## Na2CdSnCl6 (space group R3, rhombohedral), neutral antisite Sn on the Na sublattice (site 2 of 2), 30-atom simulation cell
HSE06 results
remark: doubtful
total spin magnetic moment of the cell: 1 μ_B

## wolframite-type MgMoO4
HSE06 results
computed band gap Eg: 4.09 eV
measured: MgMoO4 (C2/m): optical gap 4.97 eV (the energy at which the edge's Urbach tails converge, from 100 to 500 K, by optical absorption, on a single crystal)

## In2MnNiO6 (space group P21/c), (010) surface, 5.3 Å film
PBEsol+U results
remark: doubtful: it includes the strain energy of another functional's geometry
γ_surf: 1.60 J m⁻²

## MgZn2O3 (space group C2221), (110) surface, 12.9 Å film
SOGGA results
remark: doubtful: it includes the strain energy of another functional's geometry
γ_surf: 1.79 J m⁻²

## MgNiIn (space group Pnma, orthorhombic), (100) slab, 12.8 Å slab
HSE06 results
DOS near EF (about ±0.2 eV): 0.464 states/eV per atom

## Ca2Pd2Cu (space group Immm, orthorhombic), (100) slab, 8.5 Å slab
rev-vdW-DF2 results
remark: doubtful: it includes the strain energy of another functional's geometry
γ_surf: 1.10 J m⁻²

## CaF2 (space group Fm-3m, cubic), Te replacing Ca, site fraction 1/8
PET-OMat-S (machine-learned potential) results
energy of substitution: 9.46 eV

## Mg2Cd4Se5Te (space group P3m1), Zn substituting for Mg (next to 3 Se and 1 Te), 1 in 8
AM05 results
remark: doubtful: it includes the strain energy of another functional's geometry
energy of substitution: 1.19 eV